| formula | space group | system | functional | volume [Å³/atom] | experiment |
|---|---|---|---|---|---|
| Cr₃WB₄ | Pc, monoclinic | biaxial ε∥ = +1.2%, (001) plane | r2SCAN | 9 | - |
| WAl₈ | I4/mmm, tetragonal | biaxial ε∥ = +2%, (001) plane | r2SCAN | 16 | - |
| sulphur trioxide (SO₃) | P2₁/c, monoclinic | biaxial ε∥ = +3%, (001) plane | rev-vdW-DF2 | 14 | unstrained SO3 (P21/c): volume = 13.78 Å³/atom (diffraction) |
| β-dimolybdenum nitride | - | - | r²SCAN+rVV10 | 12 | volume = 11.76 Å³/atom (diffraction) |
| NaMnAsO₄ | I4̄, tetragonal | ferromagnetic alignment | MS-PBEl | 16 | NaMnAsO4 (Pnma): volume = 12.76 Å³/atom (diffraction) |
| CsNaZn₂P₂ | P4mm, tetragonal | - | PBEsol | 23 | - |
| Ru₂Ni₃Al₃Si₂ | Amm2, orthorhombic | biaxial ε∥ = +3%, (001) plane | r2SCAN | 12 | - |
| Sr₂NiPdS₄ | C2/m, monoclinic | - | r2SCAN | 23 | - |
| C₇H₈N₄Te | P2₁, monoclinic | pressurized to 3 GPa | rVV10 | 9 | - |
| YZnPTe | R3̄m, rhombohedral | - | HSE06+D3 | 25 | - |
| MoSi2-type Ti2Pd | I4/mmm | +0.5% uniaxial strain along [001] | PBEsol | 16 | unstrained Ti2Pd (I4/mmm): volume = 16.00 Å³/atom (diffraction) |
| MgPd₄Ag₄ | I4/mmm, tetragonal | biaxial ε∥ = -1.5%, (110) plane | EAM (force field) | 16 | - |
| V₇Cu | I4/mmm, tetragonal | - | MACE-MPA-0 (machine-learned potential) | 13 | - |
| wurtzite gallium phosphide | - | - | r2SCAN | 20 | GaP (F-43m): volume = 20.24 Å³/atom (diffraction) |
| In5AlP5Sb | Pmm2 | -2% uniaxial strain along [100] | PBEsol | 26 | - |
| Ag₂TeS | Cmc2₁, orthorhombic | - | PBEsol | 24 | - |